DFT results

Na6CS (P-6m2); MACE-MPA-0 (machine-learned potential); elastic constant C44 8.91 GPa
AlTaTi2C2 (P6_3/mmc); PET-OMat-S (machine-learned potential); elastic constant C44 121.3 GPa
SiC3 (P-4m2); PET-OMat-S (machine-learned potential); elastic constant C44 275.7 GPa; Poisson's ratio (Hill average) 0.145; Vickers hardness (empirical estimate) 36.98 GPa; longitudinal speed of sound in a polycrystal 13.40 km/s; transverse speed of sound in a polycrystal 8.633 km/s; elastic Debye temperature 1405 K
Au (Fm-3m); PBE; elastic constant C44 26.19 GPa; Poisson's ratio (Hill average) 0.437; longitudinal speed of sound in a polycrystal 3.005 km/s; transverse speed of sound in a polycrystal 1.002 km/s; elastic Debye temperature 129.7 K; vs measured: C44 = 42 GPa (cubic, single crystal, 296.5 K), Poisson's ratio = 0.44 (fcc), longitudinal speed of sound = 3280 m/s, or 3.28 km/s, transverse speed of sound = 1.2 km/s (polycrystal, 295 K), Debye temperature = 162 K (calorimetric, limit T to 0 K)